DFT results

When Li3P (space group Fm-3m, #225) is calculated with r2SCAN+rVV10, Reuss's bound at 300 K, the BR (300 K, r2SCAN) is 41.1 GPa. When Li3P (hexagonal Na3As-type, P63/mmc) is measured, the bulk modulus is 30 GPa (powder, 300 K, XRD pressure-volume data).

We ran BEEF-vdW on K5Sr2O2 (space group P4/mmm, #123) and found that its average volume per atom is 50.2 A^3/atom.

When ordered Mg0.5Cd0.5Se2 (space group R-3, #148) (temperature: 600, bands: hse06, carriers: holes, doping: 19) is calculated with AMSET without the carriers' screening of phonons (r2SCAN's bands fitted to HSE06's, with spin-orbit coupling), the AMSET-predicted Seebeck coefficient α at nh = 10¹⁹ cm⁻³ and T = 600 K is 466 μV K⁻¹, the AMSET-calculated p-type power factor maximized over carrier concentration at 600 K is 17.1 μW/(cm K²), the (S²σ)_max for hole doping along the highest-PF axis (AMSET, T = 600 K) is 17.2 μW/(cm K²), the best-to-worst-axis S²σ ratio at 600 K from AMSET, at the hole concentration that maximises the best-axis S²σ is 1.0 and the p-type zT_max at 600 K for an assumed κ_lat is 0.68.

We ran r2SCAN+rVV10 on the (211) BiCoSe surface (space group P2_13, #198) (spin-unpolarized) (remark: may be polar) and found that its surface energy is 1.08 J/m2.

We ran r2SCAN meta-GGA on Si2O3 (space group P6322) and found that its net spin moment is 0.00 μ_B/atom.

We ran ensemble Monte Carlo (on r2SCAN's valleys corrected by HSE06, with an input set by hand) on ordered Mg0.5Zn0.5S (space group P-4m2, #115) (bands: hse06, direction: fastest, kelvin: 300, field: 100, length: 50, deformation: 0.5) (remark: with an input chosen by hand) and found that its electron vd,max is 1.50 10⁷ cm/s, its E-field to attain 90% of max. electron velocity is 76 kV/cm, its electric field at peak electron drift velocity is 98 kV/cm, its drop in electron drift velocity from its peak to its value at twice the peak field is 43 %, its electron vd (100 kV/cm) is 1.51 10⁷ cm/s and its average energy per electron in an electric field of 100 kV/cm is 0.254 eV.

When Rh3InBi2 (space group P-6c2) is calculated with rev-vdW-DF2, the calculated bandgap energy is 0.00 eV.

We ran r2SCAN meta-GGA on Pr3Os (space group Pnma) and found that its heat of formation is -0.08 eV/atom.

When HfRuSi (space group P-62m) is calculated with r2SCAN meta-GGA, the shear modulus G is 116 GPa and the Young modulus is 295 GPa.

We ran r2SCAN meta-GGA on Gd9Ti6TaO28 (space group P1, #1) (remark: the magnetic order is undecided) and found that its site magnetic moment (max.) is 6.86 μ_B, its magnetization is 0.15 T and its ferromagnetic stabilization energy relative to the lowest competing magnetic order is -3 meV per magnetic atom.

We ran r2SCAN+U on SrLaMnNbO6 (space group Pc, #7) and found that its net spin moment is 0.00 μ_B/atom.

We ran r2SCAN+rVV10 on the (101) PbSn2Po3 surface (space group I4/mmm, #139) and found that its surface energy is 0.44 J/m2.

We ran r2SCAN+rVV10 on PbPtS (space group P2_13, #198) and found that its average volume per atom is 20.2 A^3/atom.

We ran r2SCAN meta-GGA on ZnBeGeSiN4 (space group I-4, #82) and found that its calculated density is 4.93 g cm⁻³, its energy relative to competing phases is 39 meV per atom and its E_coh per atom is 4.95 eV/atom.

When Hf3Sn5S12 (space group R-3m, #166) is calculated with r2SCAN+rVV10, the bulk modulus B0 is 41 GPa.

We ran r2SCAN+rVV10 on HgGaAlSiAs4 (space group I-4, #82) (temperature: 300, grain: 50) and found that its lattice thermal conductivity along the most conductive direction at 300 K (BTE, r2SCAN) is 7.16 W/mK, its average lattice thermal conductivity κL at 300 K without isotope scattering (Boltzmann transport equation, r2SCAN) is 7.00 W/mK, its four-phonon scattering fraction for heat-carrying modes at 300 K from the Boltzmann transport equation with r2SCAN is 20.2 %, its Λ50 at 300 K (phonon BTE, r2SCAN) is 129.8 nm, its κ_lat along the a axis at 300 K from the phonon Boltzmann equation in r2SCAN is 7.16 W/mK and its lattice contribution to the thermal conductivity along b at 300 K (Boltzmann transport, r2SCAN meta-GGA) is 7.16 W/mK.